compound; symmetry; system; method; remark; result; experiment
trigonal AlInSrGe₂; P3m1, #156; -; mBEEF; -; electronic DOS in a window of about ±0.4 eV centered on the Fermi energy 0.102 states/eV per atom; -
tetragonal magnesium thioaluminate; I-42m, #121; -; r²SCAN; -; atomic volume 21.8 A^3/atom; MgAl2S4 (Pnma): volume 19.10 Å³/atom (diffraction)
rhombohedral ScYCS; R3m, #160; -; MACE-MPA-0 (machine-learned potential); -; K_0 114 GPa; -
orthorhombic Ag₃Au₃Mg₂; Immm, #71; -; PET-OMat-S (machine-learned potential); -; lowest zone-centre optic mode frequency (negative when imaginary) 14.52 1/cm; -
monoclinic Bi₂AgO₃F; P2₁/m, #11; Pb atom occupying an Ag lattice site, 1 in 4; HSE; doubtful: it includes the strain energy of another functional's geometry; substitution energy E_sub 0.50 eV; -
CsYbS2; R-3m; (11-20) surface, 7.9 Å film; r²SCAN; -; surface energy per unit area 0.54 J/m²; -
monoclinic HgLi₂HF₆; C2/m, #12; neutral vacant F site (next to 1 Hg and 2 Li), 30-atom cell; r²SCAN; -; "mean outward displacement of first-shell atoms from the defect site 0.183 Å; maximum host-atom displacement 0.314 Å"; -
h-ditungsten trinitride; -; isolated sheet, 1 layer; rVV10; -; E_vac − E_F 7.08 eV; -